{"formula": "MgGa2SiN4", "sg": "I-42m", "xc": "HSE06 hybrid DFT", "magnetic moment per atom [μ_B/atom]": 0.00}
{"formula": "GaNaK2P2", "sg": "No. 72", "case": "gap: HSE06, wavelength: 589, thickness: 500", "xc": "r2SCAN with independent particles and HSE06's gap, at long wavelengths", "n(0) (IPA)": 2.49, "Δn(ω→0) in the IPA": 0.153}
{"formula": "Li2GaBO4", "sg": "I-4", "xc": "HSE06 hybrid DFT", "average volume per atom [Å³/atom]": 8.9}
{"formula": "Sc2Ca3Ge3O12", "sg": "No. 230", "xc": "r2SCAN meta-GGA", "average volume per atom [Å³/atom]": 12.2, "measured": "volume 12.24 Å³/atom (diffraction)"}
{"formula": "tetragonal LuLiF4", "xc": "r2SCAN meta-GGA", "incompressibility [GPa]": 93, "measured": "bulk modulus 85 GPa (tetragonal I4_1/a, Birch-Murnaghan fit to experimental P-V data)"}
{"formula": "CaI3SCN", "sg": "No. 11", "xc": "r2SCAN+rVV10", "ρ_calc [g/cm3]": 3.49, "energy relative to the most stable decomposition products [meV per atom]": 204, "cohesive energy of the solid [eV/atom]": 3.76}
{"formula": "Ag2VO4", "sg": "I-42m", "xc": "r2SCAN+rVV10", "E_form [eV/atom]": -1.32}
{"formula": "LaGeAsO6", "sg": "No. 149", "case": "temperature: 300, grain: 20", "xc": "r2SCAN meta-GGA", "lattice thermal conductivity along the most conductive direction at 300 K (BTE, r2SCAN) [W/mK]": 11.29, "isotope-pure κph at T = 300 K, averaged over directions (BTE, r2SCAN) [W/mK]": 10.15, "relative weight of four-phonon processes in the scattering of heat-conducting phonons at 300 K (r2SCAN Boltzmann transport) [%]": 4, "Λ at κ_cum/κL = 0.5 (r2SCAN phonon BTE, 300 K) [nm]": 23.4}
{"formula": "ThRb4O4", "sg": "No. 12", "xc": "r2SCAN meta-GGA", "ρ_calc [g/cm3]": 5.12, "energy relative to the most stable decomposition products [meV per atom]": 15, "cohesive energy of the solid [eV/atom]": 4.42}
{"formula": "MoO3·2H2O", "sg": "No. 1", "xc": "r2SCAN+rVV10", "average volume per atom [Å³/atom]": 10.6}
{"formula": "NbO2(ClO2)", "sg": "P21/m", "xc": "r2SCAN+rVV10", "average volume per atom [Å³/atom]": 14.5}
{"formula": "ScCsI3", "sg": "No. 194", "xc": "r2SCAN+rVV10", "average volume per atom [Å³/atom]": 39.9}
{"formula": "Ti2CaS4", "sg": "No. 2", "xc": "r2SCAN meta-GGA", "maximum on-site magnetic moment [Bohr magnetons]": 0.70, "magnetization [T]": 0.00, "magnitude of the spin polarisation P at the Fermi energy [%]": 0.0, "energy by which FM order is favored over the best competing order [meV per magnetic atom]": -11}
{"formula": "SnSrNa2S4", "sg": "No. 42", "xc": "r2SCAN+rVV10", "max. k_t² [%]": 24.9, "highest longitudinal piezoelectric stress constant [C m⁻²]": 1.31, "maximum effective transverse piezoelectric coefficient e31,f [C m⁻²]": 1.47, "max. harvester FoM e31,f²/ε [GPa]": 9.9, "hydrostatic piezoelectric strain constant [pC/N]": 29.3, "max. thickness-shear k² [%]": 51.1}
{"formula": "FeP2S", "sg": "No. 2", "case": "non-spin-polarized", "xc": "r2SCAN meta-GGA", "ρ_calc [g/cm3]": 4.33, "cohesive energy of the solid [eV/atom]": 3.98}
{"formula": "ThCuTlTeSe2", "sg": "No. 63", "xc": "r2SCAN+rVV10", "magnetic moment per atom [μ_B/atom]": 0.00}
{"formula": "AgScS2", "sg": "P63mc", "xc": "G0W0 with spin-orbit coupling", "theoretical bandgap energy [eV]": 2.26}
{"formula": "Ga2Te5N2H4", "sg": "No. 1", "xc": "HSE06+D3", "E_form [eV/atom]": -0.32}
{"formula": "Ti3CaBa2O9", "sg": "No. 35", "xc": "HSE06 hybrid DFT", "theoretical bandgap energy [eV]": 3.45}
{"formula": "TlMg2Li", "sg": "No. 225", "xc": "r2SCAN meta-GGA", "r2SCAN electron-phonon resistivity at 300 K in the lowest-resistivity direction [uOhm cm]": 29.29, "ratio of the largest to the smallest principal resistivity calculated with r2SCAN": 1, "electrical resistivity due to phonon scattering at 77 K, calculated with Ziman's formula and the r2SCAN functional [uOhm cm]": 5.84, "phonon-limited temperature coefficient of resistivity α (r2SCAN, 300 K) [% per K]": 0.35, "Drude relaxation time at 300 K (r2SCAN) [fs]": 10.2, "Drude plasma frequency calculated with r2SCAN [eV]": 4.05}
{"formula": "AuCaP", "sg": "No. 194", "xc": "r2SCAN meta-GGA", "E_form [eV/atom]": -1.01}
{"formula": "AuNaTe2", "sg": "No. 127", "xc": "r2SCAN+rVV10", "magnetic moment per atom [μ_B/atom]": 0.00}
{"formula": "TaTiScO6", "sg": "No. 14", "xc": "HSE06 hybrid DFT", "theoretical min. direct gap [eV]": 5.02, "theoretical energy gap including spin-orbit interaction [eV]": 5.00}
{"formula": "K2SeS4", "sg": "No. 12", "xc": "HSE06 with spin-orbit coupling", "theoretical bandgap energy [eV]": 2.25}